Computed values

tetragonal Au<sub>4</sub>InSnSb<sub>2</sub> (I4/mmm, no. 139) was studied in DFT (r2SCAN), where its bulk elastic modulus equals 84 GPa. Within DFT (r2SCAN), tetragonal Li<sub>6</sub>MnS<sub>4</sub> (P4<sub>2</sub>/nmc, no. 137) is found to have a mean combined spin moment of each Mn atom and the polarization it induces of 5 μ_B. Within r²SCAN+rVV10, monoclinic In<sub>5</sub>IBr<sub>4</sub> (C2/m, no. 12) is found to have a hole eff. mass (8° from a) of 0.20 mₑ, an effective hole mass parallel to b of 0.28 mₑ and a m<sub>h</sub>* (8° from c*) of 3.3 mₑ. Within DFT (r2SCAN), monoclinic Cu<sub>2</sub>PdF<sub>6</sub> (C2/c, no. 15) is found to have a Pugh's ratio B/G of 2.05, a longitudinal wave speed c<sub>L</sub> of 3.02 km/s, a v<sub>t</sub> of 1.64 km/s, a v<sub>m</sub> of 1.83 km/s, a Debye temperature of 230 K and a minimum lattice thermal conductivity κ<sub>min</sub> of 0.62 W m⁻¹ K⁻¹. orthorhombic RbNaPdSb<sub>2</sub> (Cmcm, no. 63) was studied in r²SCAN+rVV10, where its ε″ (interband, 0.5 eV) equals 1.9, its ε″ (interband, 0.75 eV) equals 16, its ε″ (interband, 1 eV) equals 14, its ε″ (interband, 1.25 eV) equals 20, its ε″ (interband, 1.5 eV) equals 16 and its ε″ (interband, 2 eV) equals 19. monoclinic RbTlCdO<sub>2</sub> (C2/m, no. 12) was studied in r²SCAN+rVV10, where its calculated band gap E<sub>g</sub> equals 1.47 eV. tetragonal CeGdAs (I4/mmm, no. 139) was studied in DFT (r2SCAN), where its magnitude of the As quadrupole coupling constant equals 10.0 MHz and its highest-frequency As NQR line equals 5.02 MHz. tetragonal Nb<sub>2</sub>VO<sub>6</sub> (P4<sub>2</sub>/mnm, no. 136) was studied in hybrid DFT (HSE06), where its largest sphere-integrated V moment magnitude equals 2.08 μ_B. monoclinic C<sub>4</sub>H<sub>10</sub>HgS<sub>2</sub> (C2/c, no. 15) was studied in r²SCAN+rVV10, where its cell volume per atom equals 10.4 Å3/atom. When C4H10HgS2 (C2/c) is measured, the volume is 11.49 Å³/atom (294 K, diffraction). triclinic Cm<sub>3</sub>Os<sub>2</sub>O<sub>10</sub> (P-1, no. 2) was studied in DFT (r2SCAN), where its cell volume per atom equals 12.6 Å3/atom. Cs2Ag2PaSe4 (C2/m) was studied in r²SCAN+rVV10 shifted to the HSE06 gap, where its n<sub>∞</sub> equals 2.31, its electronic dielectric constant equals 5.35, its RI at 589 nm equals 2.43, its optical birefringence (λ → ∞) equals 0.145, its optical anisotropy Δn (589 nm) equals 0.173 and its lowest photon energy with direct absorption coefficient α<sub>dir</sub> ≥ 1 μm⁻¹ equals 2.40 eV. monoclinic Hf<sub>6</sub>CN<sub>5</sub> (C2/m, no. 12) was studied in DFT (r2SCAN), where its lightness in the CIE L*a*b* color space equals 96, its colour parameter a* equals -5, its CIELAB yellow-blue coordinate b* equals 16 and its CIE 1976 a,b chroma equals 16.